## CdMnAsI in P3m1
r2SCAN+rVV10 results
net magnetic moment μ: 1.2 μB per atom

## AgCoFe2 in Pmmm
DFT-PBE results
net magnetic moment μ: 1.8 μB per atom

## MnFeNi2Ge2 in P-3m1, 1 + 1 superlattice
DFT (r2SCAN) results
net magnetic moment μ: 1.1 μB per atom

## NiFeHf in Imma, SL with (m, n) = (1, 1)
LAK results
net magnetic moment μ: 0.7 μB per atom

## K2Cu2MnCdS4 in P-4m2, 2 + 2 superlattice
DFT-PBEsol results
net magnetic moment μ: 0.5 μB per atom

## Ni2Co4FeMn in P3m1, SL with (m, n) = (1, 1)
WC results
net magnetic moment μ: 1.1 μB per atom

## Co3Pd in Imm2
r2SCAN+rVV10 results
net magnetic moment μ: 1.5 μB per atom

## 2H-barium manganite in P6_3/mmc
DFT-PBE results
remark: not the ground state
net magnetic moment μ: 0.6 μB per atom

## NiCoFe in P3m1
DFT-PBEsol results
net magnetic moment μ: 1.5 μB per atom
observed: Fe0.333Co0.333Ni0.333 (alloy, Fm-3m): saturation moment per atom 1.702 μB (5 K, SQUID magnetometry)

## Co4Pd in C2/m
DFT-PBEsol results
net magnetic moment μ: 1.4 μB per atom

## tulameenite (CuPt2Fe)
DFT-PBEsol results
remark: not the ground state
net magnetic moment μ: 1.0 μB per atom

## Cs2V2I3Br3 in P-6m2, 1 + 1 superlattice
LDA+U results
net magnetic moment μ: 0.6 μB per atom

## NiMnSeTe in P3m1
HSE03 results
remark: doubtful
net magnetic moment μ: 0.8 μB per atom

## SnFeTi in F-43m
DFT-PBE results
net magnetic moment μ: 0.5 μB per atom

## MnSSe in P2/m
hybrid DFT (HSE06) results
net magnetic moment μ: 1.0 μB per atom

## NiCoMn2Si2 in P-6m2, SL with (m, n) = (1, 1)
RPBE results
net magnetic moment μ: 0.8 μB per atom

## V2WTiO8 in P2, SL with (m, n) = (1, 1)
DFT-PBEsol results
net magnetic moment μ: 0.3 μB per atom

## Ni2Pt2Co2FeMn in Pmmm, SL with (m, n) = (1, 1)
BLYP results
net magnetic moment μ: 1.5 μB per atom

## MnS2, sheet, two layers, parallel, S over Mn
DFT (LDA) results
net magnetic moment μ: 0.9 μB per atom

## CrTiN2 in P4/mmm, SL with (m, n) = (1, 1)
vdW-DF-C09 results
net magnetic moment μ: 0.6 μB per atom

## CoWTa2 in Fm-3m
revTPSS results
net magnetic moment μ: 0.3 μB per atom

## MoVTe2Se2 in P3m1
rev-vdW-DF2 results
net magnetic moment μ: 0.1 μB per atom

## VPO3, two-dimensional (2D) nanosheet, two stacked monolayers, same orientation, oxygen above deeper-lying oxygen
DFT (LDA) results
remark: doubtful: the cells may be in different spin or electronic states, so their differences needn't come from the stated change
net magnetic moment μ: 0.0 μB per atom

## Cu2NiIr in P3m1
DFT (r2SCAN) results
net magnetic moment μ: 0.3 μB per atom

## SnFe3Mn3Ge in P-6m2, SL with (m, n) = (1, 1)
DFT-PBE results
net magnetic moment μ: 1.4 μB per atom

## VMgAs2 in P6_3/mmc
DFT (r2SCAN) results
net magnetic moment μ: 0.2 μB per atom

## Cu3Au-type PtNi3
SCAN results
net magnetic moment μ: 0.7 μB per atom
observed: saturation moment per atom 0.38 μB (Cu3Au type (L1_2), ordered, annealed, ordered; extrapolated to 0 K)

## Heusler TiMnCo2
DFT-PBEsol results
net magnetic moment μ: 1.2 μB per atom

## Ni6MoCr in P2_1/m, SL with (m, n) = (2, 2)
AM05 results
remark: not the ground state
net magnetic moment μ: 0.0 μB per atom

## rhombohedral BFO
AM05 results
remark: not the ground state
net magnetic moment μ: 0.7 μB per atom
observed: BiFeO3 (perovskite): saturation moment per atom 0.01 μB (in a saturating field, 5 K, weak ferromagnetism of canted antiferromagnet, epitaxial film, SQUID magnetometry)

## Mn2NiCuSb2 in P-4m2
DFT-PBE results
net magnetic moment μ: 1.4 μB per atom

## hexagonal NiFeGe
optB86b-vdW results
net magnetic moment μ: 0.7 μB per atom